Calculated properties

r2SCAN+D3(BJ) gives a freestanding sheet of IrO2 (bilayer, one layer rotated by 180°, O directly above O) a work function of 6.72 eV.

DFT (PBEsol) predicts that β-Mg3As2 has an energy of formation of -0.61 eV/atom. Experimentally, Mg3As2 (cubic, Ia-3) has a formation enthalpy of -421 kJ/mol.

revPBE gives ZrWSn2Se8 in C2/m a density of states within about 0.4 eV of the Fermi level of 0.468 states/eV per atom.

HSE06@PBE predicts that a freestanding sheet of GaSe (bilayer, one layer rotated by 180°, Se directly above Se) has a calculated band gap of 2.45 eV.

DFT (PBEsol) predicts that PtPdSi2 in P21/m has a volume of 14.8 Å³/atom.

LAK gives ordered Hf1.5Zr0.5CN in Pm (remark: doubtful: it includes the strain energy of another functional's geometry) an energy of formation of -1.50 eV/atom.

PBE+D3 predicts that ordered Al0.5Ga0.5As0.5P0.5 in Pmm2 (superlattice, 2/2 stacking) (remark: doubtful) has a mean electron mass of 0.21 m_e.

DFT (PBE) gives In2GaP2As in Imm2 an energy of formation of -0.28 eV/atom.

DFT (PBE) gives BaAuBi in P63/mmc a shear modulus (Hill average) of 21.13 GPa, a Young's modulus (Hill average) of 53.69 GPa, an elastic constant C11 of 88.22 GPa, an elastic constant C12 of 42.41 GPa, an elastic constant C13 of 17.23 GPa and an elastic constant C33 of 47.95 GPa.

DFT (PBE) gives Sn2Si2CGe3 in Pmm2 a volume of 22.2 Å³/atom.

DFT (PBE) predicts that Hf2NbWO8 in P1 (superlattice, 1/1 stacking) has a density of 9.389 g/cm³, a mean distance to the nearest neighbour of 2.074 Å, a lattice constant a of 5.066 Å, a lattice constant b of 5.073 Å, a lattice constant c of 5.358 Å and a mean distance from W to its 7 nearest neighbours of 2.104 Å.

HSEsol gives a freestanding sheet of BiSbSe2Te (bilayer, one layer rotated by 180°, Se directly above Sb) a calculated band gap of 0.92 eV.

DFT-LDA gives a freestanding sheet of CrSe2 (bilayer, one layer rotated by 180°, Se directly above Se) a work function of 5.76 eV.

HSEsol predicts that a freestanding sheet of CdF2 (2L, θ = 0°, F aligned over a deeper F atom) has an electron affinity of 4.99 eV.

DFT (PBEsol) gives In2Al2P2BiSb in Pm (superlattice, 1/1 stacking) a calculated band gap of 0.00 eV.

DFT (PBE) predicts that FeCoNi in Pmc21 (superlattice, 2/2 stacking) has a volume of 11.1 Å³/atom.

DFT (PBEsol) gives gamma TiAl (superlattice, 1/1 stacking) a density of states within about 0.4 eV of the Fermi level of 0.880 states/eV per atom, a Drude plasma energy (mean over directions) of 4.926 eV, a Drude plasma energy (in the basal plane) of 5.100 eV, a Drude plasma energy (along c) of 4.558 eV, a resistivity times mean free path, ρλ (mean over directions) of 8.624 10⁻¹⁶ Ω m² and a resistivity times mean free path, ρλ (in the basal plane) of 8.020 10⁻¹⁶ Ω m².

DFT (PBE) gives ordered NaAgTe0.5Se0.5 in P4mm (superlattice, 1/1 stacking) a volume of 24.3 Å³/atom.

DFT (PBE) predicts that ordered SnPbSeTe0.5S0.5 in P4/mmm (superlattice, 2/2 stacking) has a density of 6.818 g/cm³, a mean distance to the nearest neighbour of 3.016 Å, a lattice constant a of 4.374 Å, a lattice constant c of 24.68 Å, a mean distance from Te to its 6 nearest neighbours of 3.137 Å and a mean distance from S to its 6 nearest neighbours of 3.045 Å.

DFT-LDA gives BaSrCuO2Br in R3m (1 + 1 superlattice) an energy of formation of -2.30 eV/atom.

DFT (PBE) predicts that CuPt-ordered Ga0.5Al0.5As has an energy of formation of -0.41 eV/atom.

MS2 predicts that HfVRe in Imma has a density of states within about 0.4 eV of the Fermi level of 0.571 states/eV per atom.

MACE-MPA-0 (machine-learned potential) gives cubic AlLaO3 in Pm-3m an energy of formation of -3.46 eV/atom. As measured, AlLaO3 (perovskite, R-3c) has a formation enthalpy of -1801.6 kJ/mol (298 K).

DFT-LDA gives InGaAlAs2Sb in Pmm2 (1 + 1 superlattice) (remark: doubtful: it includes the strain energy of another functional's geometry) an energy of formation of -0.22 eV/atom.

DFT (PBEsol) predicts that ordered ZrMo0.5W0.5N2 in P-6m2 (superlattice, 3/3 stacking) (remark: doubtful: it includes the strain energy of another functional's geometry) has an energy of formation of -1.19 eV/atom.

PBE+D3(BJ) predicts that sinoite (Si2N2O) has a calculated band gap of 5.15 eV.

DFT (PBE) predicts that MnP-type PtGe has a density of states within about 0.4 eV of the Fermi level of 0.286 states/eV per atom.

PBE+D3(BJ) predicts that ordered W0.5Mo0.5Se0.5S0.5Te in P3m1 (superlattice, 2/2 stacking) has a density of 8.475 g/cm³, a mean distance to the nearest neighbour of 2.560 Å, a lattice constant a of 3.352 Å, a lattice constant c of 26.02 Å, a mean distance from Se to its 3 nearest neighbours of 2.535 Å and a mean distance from S to its 3 nearest neighbours of 2.429 Å.

DFT (PBEsol) gives Li2Ag4SnGe in P4/nmm (2 + 2 superlattice) a calculated band gap of 0.00 eV.

MACE-MPA-0 (machine-learned potential) gives CoNiSi2Ge2 in R-3m (superlattice, 2/2 stacking) an elastic constant C44 of 44.29 GPa, a highest zone-centre vibration of the computed cell of 300.9 cm⁻¹, a Poisson's ratio (Hill average) of 0.349, a longitudinal speed of sound in a polycrystal of 5.858 km/s, a transverse speed of sound in a polycrystal of 2.822 km/s and an elastic Debye temperature of 388.6 K.

MACE-MPA-0 (machine-learned potential) predicts that Co2Ir2NiCu3 in P2 (superlattice, 1/1 stacking) has a bulk modulus of 196 GPa.

CHGNet 0.3.0 (machine-learned potential) gives 4H-ZnS a volume of 20.3 Å³/atom. As measured, ZnS (P63mc) has a volume of 19.81 Å³/atom (4-layer polytype, diffraction).